Computed values

We ran hybrid DFT (HSE06) on TlSrO2Br [P2_1/m] and found that its unit-cell edge length a is 6.918 Å, its cell length b is 4.415 Å, its c is 8.207 Å, its density is 5.371 g/cm^3, its mean nearest-neighbour distance is 2.294 Å and its interaxial angle β in the conventional cell is 94.81 deg.
When Zn2Hg3Mg2Te7 [P1] is calculated with DFT (r2SCAN), the unit-cell edge length a is 9.063 Å, the cell length b is 10.11 Å and the c is 11.99 Å.
We ran DFT-PBEsol on Al5CuMn4 [P4/mmm] and found that its unit-cell edge length a is 2.751 Å, its c is 16.82 Å, its density is 5.454 g/cm^3, its mean nearest-neighbour distance is 2.563 Å and its shortest interatomic contact is 2.547 Å.
When a F substitutional on O (next to 2 Ta) in Ta2ScBa3O9 [P-3m1] (site fraction 1/18) is calculated with DFT (r2SCAN), the unit-cell edge length a is 5.830 Å, the c is 7.142 Å, the average bond length at the dopant site (2 nearest neighbors) is 2.237 Å and the per-atom volume change ΔV/V0 is 0.992 %.
When a Sb substitutional on P (site 3 of 4) in In3P2As [Pm] (25% Sb doping) is calculated with DFT (r2SCAN), the unit-cell edge length a is 7.448 Å, the cell length b is 4.298 Å, the c is 10.55 Å, the average bond length at the dopant site (4 nearest neighbors) is 2.762 Å and the per-atom volume change ΔV/V0 is 5.669 %.
When AlIr4Sr2Ge3 [P-4m2] is calculated with DFT (r2SCAN), the unit-cell edge length a is 4.227 Å and the c is 10.48 Å.
We ran DFT (r2SCAN) on MnY2S4 [Cmc2_1] (remark: not the ground state) and found that its unit-cell edge length a is 3.788 Å, its cell length b is 12.41 Å and its c is 12.84 Å.
We ran DFT (r2SCAN) on RhFeNb6 [Pm-3] and found that its unit-cell edge length a is 5.104 Å.
We ran DFT (r2SCAN) on Na substituting for Li in Li2Cu2TeO6 [C2/m] (1 in 8) and found that its unit-cell edge length a is 5.708 Å, its cell length b is 8.603 Å, its c is 5.435 Å, its average bond length at the dopant site (4 nearest neighbors) is 2.247 Å and its per-atom volume change ΔV/V0 is 2.237 %.
We ran DFT (r2SCAN) on Ca substituting for Pt in Pt2Si [I4/mmm] (1 in 16) and found that its unit-cell edge length a is 4.087 Å, its c is 5.704 Å, its average bond length at the dopant site (10 nearest neighbors) is 2.790 Å and its per-atom volume change ΔV/V0 is 2.806 %.
We ran DFT (r2SCAN) on a Sb substitutional on Te in Cd2Mg2S3Te [P3m1] (site fraction 1/4) and found that its unit-cell edge length a is 4.184 Å, its c is 13.84 Å, its average bond length at the dopant site (4 nearest neighbors) is 2.741 Å and its per-atom volume change ΔV/V0 is -0.452 %.
We ran DFT (r2SCAN) on Sb substituting for S in Ba3Cr2S6 [R-3c] (1 in 24) (remark: not the ground state) and found that its unit-cell edge length a is 11.96 Å, its c is 12.97 Å, its average bond length at the dopant site (2 nearest neighbors) is 2.658 Å and its per-atom volume change ΔV/V0 is 1.525 %.
When CdPb2S3 [P-3m1] is calculated with DFT (r2SCAN), the unit-cell edge length a is 4.098 Å and the c is 10.06 Å.
We ran DFT (r2SCAN) on Zn substituting for Ni in ScNi2 [Fd-3m] (25% Zn) and found that its unit-cell edge length a is 6.967 Å, its average bond length at the dopant site (6 nearest neighbors) is 2.430 Å and its per-atom volume change ΔV/V0 is 5.206 %.
We ran DFT-PBEsol on Ga9Ag3Sr [P-1] and found that its unit-cell edge length a is 5.687 Å, its cell length b is 7.028 Å and its c is 7.094 Å.
When an In substitutional on Bi in BiZnTi6 [Pm-3] (site fraction 1/4) is calculated with DFT (r2SCAN), the unit-cell edge length a is 5.165 Å, the average bond length at the dopant site (12 nearest neighbors) is 2.883 Å and the per-atom volume change ΔV/V0 is -0.520 %.
We ran DFT (r2SCAN) on an As substitutional on N (site 3 of 4) in Al3Ga3N4P2 [P3m1] (site fraction 1/12) and found that its unit-cell edge length a is 3.401 Å, its c is 16.91 Å, its average bond length at the dopant site (4 nearest neighbors) is 2.354 Å and its per-atom volume change ΔV/V0 is 4.155 %.
When Al4In2As3Sb3 [Cm] is calculated with hybrid DFT (HSE06), the unit-cell edge length a is 22.26 Å, the cell length b is 4.283 Å, the c is 7.417 Å and the interaxial angle β in the conventional cell is 109.5 deg.
When CuLaSrTe3 [P-1] is calculated with DFT (r2SCAN), the unit-cell edge length a is 4.438 Å, the cell length b is 9.456 Å and the c is 9.786 Å.
When HfNi8 [I4/mmm] is calculated with DFT-PBEsol, the unit-cell edge length a is 7.555 Å, the c is 3.565 Å, the density is 10.57 g/cm^3, the mean nearest-neighbour distance is 2.435 Å and the shortest interatomic contact is 2.414 Å.
When a N substitutional on O (site 2 of 3) in Zn3HgO4 [Pmn2_1] (site fraction 1/16) is calculated with DFT (r2SCAN), the unit-cell edge length a is 6.699 Å, the cell length b is 5.744 Å, the c is 5.421 Å, the average bond length at the dopant site (3 nearest neighbors) is 1.967 Å and the per-atom volume change ΔV/V0 is -0.077 %.
When SrCu2Si2 [I4/mmm] is calculated with DFT (r2SCAN), the unit-cell edge length a is 4.169 Å, the c is 9.920 Å, the density is 5.217 g/cm^3, the mean nearest-neighbour distance is 2.582 Å and the shortest interatomic contact is 2.429 Å. In the lab, it shows a = 4.2 Å.
We ran DFT-PBEsol on a Zn substitutional on Ga (site 2 of 3) in Ga4Pd3PtCa2 [C222] (site fraction 1/12) and found that its unit-cell edge length a is 5.759 Å, its cell length b is 5.750 Å, its c is 11.00 Å, its average bond length at the dopant site (4 nearest neighbors) is 2.571 Å and its per-atom volume change ΔV/V0 is -0.181 %.
We ran r²SCAN+rVV10 on Pb4O2SBr2 [C2/m] and found that its unit-cell edge length a is 15.74 Å, its cell length b is 4.000 Å, its c is 7.592 Å, its density is 7.702 g/cm^3, its mean nearest-neighbour distance is 2.541 Å and its interaxial angle β in the conventional cell is 108.3 deg.